Mg₂AgGaSe₄ [I4̄2m, No. 121] ([100]–[001] shear strain: +2.25%) was studied in HLE17, where its calculated smallest direct gap equals 2.292 eV.

Ba₂SrCaS₄ [P2/m, No. 10] was studied in sX-LDA, where its calculated smallest direct gap equals 2.571 eV and its hole mass (harmonic mean over directions) equals 0.571 m_e.

Cs₂TiF₆ [P3̄m1, No. 164] was studied in DFT (PBEsol), where its calculated smallest direct gap equals 5.038 eV.

TiSi₂C₃ [P6₃mc, No. 186] was studied in DFT-LDA, where its calculated smallest direct gap equals 1.497 eV.

KLiPdCl₆ [P312, No. 149] (-2.4% (112̄0) biaxial strain) was studied in HSE06 hybrid DFT, where its calculated smallest direct gap equals 2.725 eV.

W2S3Te [P3m1] (-1% uniaxial strain along [11-20]) was studied in rev-vdW-DF2, where its calculated smallest direct gap equals 1.051 eV.

InGa₄As₄Sb [Imm2, No. 44] was studied in TASK, where its calculated smallest direct gap equals 0.770 eV.

CuNbO₃ [C2/m, No. 12] (+3% biaxial strain parallel to (100), zero out-of-plane strain) was studied in AM05, where its calculated smallest direct gap equals 1.063 eV. Measurements on unstrained CuNbO3 (C2/m) find a smallest direct gap of 2.09 eV (powder, diffuse reflectance).

MgZnS₂ [R3m, No. 160] (-4.5% biaxial strain parallel to (0001), zero out-of-plane strain) was studied in DSH, where its calculated smallest direct gap equals 4.716 eV.

Mg₂SCl₂ [P3̄m1, No. 164] was studied in CAM-B3LYP, where its calculated smallest direct gap equals 8.389 eV.

cubic diamond (C) (+1.2% (110) biaxial strain) was studied in HSE06 hybrid DFT, where its calculated smallest direct gap equals 6.658 eV. Experiment gives unstrained C (diamond, Fd-3m) a smallest direct gap of 7.3 eV (Γ25'v to Γ15c).

Within HSE06 hybrid DFT, Ge2TiCl8 [C2/m] is found to have a calculated smallest direct gap of 2.338 eV.

Within BLYP, KSnH [Ama2, No. 40] is found to have a calculated smallest direct gap of 0.457 eV.

Within r2SCAN meta-GGA, Ga₄Se₃S₅ [P1, No. 1] (+1.2% (001) biaxial strain) is found to have a calculated smallest direct gap of 1.288 eV.

RbKLi₂Se₂ [P4mm, No. 99] was studied in r2SCAN meta-GGA, where its calculated smallest direct gap equals 3.074 eV.

Within HSE06 hybrid DFT, K2AlInO4 [P2/m] is found to have a calculated smallest direct gap of 4.645 eV.